Simulation summary

Within HSE06, Pt2In [P63/mmc] is found to have a volume of 16.8 Å^3/atom.
Hg5S3Se2 [Cm] was studied in SevenNet-0 (machine-learned potential), where its formation energy equals -0.16 eV per atom.
Within r2SCAN, ordered Cd0.2Hg0.4Zn0.4Se [#160] (R3m chemical order, 12% hetero-pairs) is found to have an energy relative to the R3m ordering with 0% unlike pairs of -0.542 meV atom⁻¹.
Within PBEsol+D3, PN2Cl5 [#1] (remark: doubtful) is found to have an orientationally averaged effective hole mass (harmonic average) of 5.114 m₀.
Within PBEsol, AlCo8NbTi2 [#69] (-1% (001) biaxial strain) is found to have a density of electronic states g(E) within roughly 0.4 eV on either side of the Fermi level of 1.027 states/eV per atom, a strain energy Es of 2.459 meV atom⁻¹ and a mean in-plane normal stress in the tension-positive convention of -3.469 GPa.
ordered HfGe0.5Si0.5O4 [#10] was studied in TPSS, where its orientationally averaged effective hole mass (harmonic average) equals 1.683 m₀.
Within PBEsol, Cu7Ti2 [#69] (using the Ti2Co7 cell parameters) is found to have a density of electronic states g(E) within roughly 0.2 eV on either side of the Fermi level of 0.621 states/eV per atom, a G_Hill of 53.26 GPa, a VRH Young's modulus of 148.7 GPa, a Hill-averaged Poisson ratio of 0.396, a longitudinal wave velocity of the polycrystalline aggregate of 5.963 km s⁻¹ and a vt (polycrystal) of 2.471 km s⁻¹.
Within PBEsol, a sheet of TiSn3Se8 (on the lattice of ZrSn3Se8) is found to have a work function Φ of 5.80 eV.
Within HSE06, Nb5VRhNi [Pmm2] is found to have a computed band-gap energy of 0.00 eV.
Within r2SCAN, Mn2SbBi [#166] (using the Sc2SbBi cell parameters) is found to have a total magnetic moment per atom of 2.04 μ_B/atom.
Within r2SCAN, wolframite-type nickel(II) molybdate (-3% (001) biaxial strain) is found to have a volume of 10.1 Å^3/atom.
Within MACE-MPA-0 (machine-learned potential), CuPdPtFe [#119] is found to have a C44 of 109.9 GPa, a Hill-averaged Poisson ratio of 0.321, a longitudinal wave velocity of the polycrystalline aggregate of 4.850 km s⁻¹, a vt (polycrystal) of 2.490 km s⁻¹ and a Debye temperature from elastic constants of 345.4 K.
Within r2SCAN+rVV10, silicon(IV) selenide [#182] is found to have a volume of 33.5 Å^3/atom. Experiment gives SiSe2 (Ibam) a volume of 28.25 Å³/atom (diffraction).
L12 Ni3Sn [Pm-3m] (+1.2% uniaxial strain along [001]) was studied in PBEsol, where its computed band-gap energy equals 0.00 eV. Experiment gives unstrained Ni3Sn (P63/mmc) a band gap of 0 eV (a metal, no gap).
CaSc2CSn [#123] was studied in PET-OMAD-S (machine-learned potential), where its C44 equals 59.24 GPa, its Hill-averaged Poisson ratio equals 0.166, its longitudinal wave velocity of the polycrystalline aggregate equals 6.426 km s⁻¹, its vt (polycrystal) equals 4.066 km s⁻¹ and its Debye temperature from elastic constants equals 492.4 K.
Pd3Fe8Mn [#47] was studied in WC, where its density of electronic states g(E) within roughly 0.4 eV on either side of the Fermi level equals 0.947 states/eV per atom, its spin polarisation near the Fermi level equals -42.07 % and its maximum spin magnetic moment on a single atom equals 3.296 Bohr magnetons.
krypton [#225] (at 4 GPa) was studied in rVV10, where its absorption edge at α = 10 μm⁻¹ equals 8.000 eV, its optical reflectivity at a wavelength of 589 nm equals 6.469 %, its RI at 589 nm equals 1.682, its optical constant k at λ = 589 nm equals 0.000, its RI at 193 nm equals 1.900 and its optical constant k at λ = 193 nm equals 0.000. In the lab, Kr (solid, Fm-3m) at ambient pressure shows a refractive index of 1.346 (at 546.1 nm, solid at the triple point).
ZnLiTlS2 [#119] was studied in AM05, where its C13 equals 24.13 GPa, its C33 equals 54.94 GPa, its C44 equals 12.11 GPa, its Hill-averaged Poisson ratio equals 0.301, its longitudinal wave velocity of the polycrystalline aggregate equals 3.382 km s⁻¹ and its vt (polycrystal) equals 1.804 km s⁻¹.
Within SCAN, In3Rh2Fe [#123] (remark: not the ground state) is found to have a density of electronic states g(E) within roughly 0.2 eV on either side of the Fermi level of 0.479 states/eV per atom, a spin polarisation near the Fermi level of -24.16 % and a maximum spin magnetic moment on a single atom of 2.375 Bohr magnetons.
Within MACE-MPA-0 (machine-learned potential), Co5FePt6 [#71] is found to have a volume of 14.0 Å^3/atom.
Within PET-OMAD-S (machine-learned potential), CuAsSe4 [C2/c] (remark: doubtful: it relaxed to a cell whose proportions differ from the given one's by over 8%) is found to have a volume of 23.6 Å^3/atom.
AlIn2N3 [#156] (+1% [0001] uniaxial strain) was studied in HSE06@PBE, where its computed minimum direct energy gap equals 1.238 eV.
sodium metathioantimonite [#12] (+1.5% (001) biaxial strain) was studied in r2SCAN, where its volume equals 23.8 Å^3/atom. As measured, unstrained NaSbS2 (P-1) has a volume of 23.95 Å³/atom (diffraction).
Within PBEsol+U+SOC, iron(II) pyrophosphate [#12] (+1% [010] uniaxial strain) is found to have a total magnetic moment per atom of 0.73 μ_B/atom.
Within HSE06, Co2LiIO6 [#146] (remark: doubtful: two programs disagree under PBEsol) is found to have a computed minimum direct energy gap of 2.394 eV.
PuCo3 [R-3m] (+0.5% biaxial strain in the (0001) plane) was studied in LDA (remark: doubtful), where its density of electronic states g(E) within roughly 0.4 eV on either side of the Fermi level equals 2.084 states/eV per atom, its spin polarisation near the Fermi level equals 67.78 % and its maximum spin magnetic moment on a single atom equals 4.459 Bohr magnetons.
Within PBEsol, In2AuAg3MgCa [#160] (R3m chemical order, 17% hetero-pairs) is found to have a volume of 19.8 Å^3/atom.
Within LDA, InAu2Ag6 [#71] is found to have a computed band-gap energy of 0.00 eV.
CH7N7O4 [Pc] was studied in r2SCAN+D3(BJ), where its shortest H–X distance (X in the first shell) equals 1.008 Å and its distance from hydrogen to the furthest atom in its first coordination sphere equals 1.018 Å.
manganese tetraboride [#58] (+1.5% [001] uniaxial strain) was studied in PBEsol, where its total magnetic moment per atom equals 0.11 μ_B/atom.
HgPb4S5 [#166] was studied in LDA (remark: doubtful: it includes the strain energy of another functional's geometry), where its formation energy equals -0.62 eV per atom.
Sc4Pd3 [R-3m] was studied in HSE06, where its computed band-gap energy equals 0.00 eV.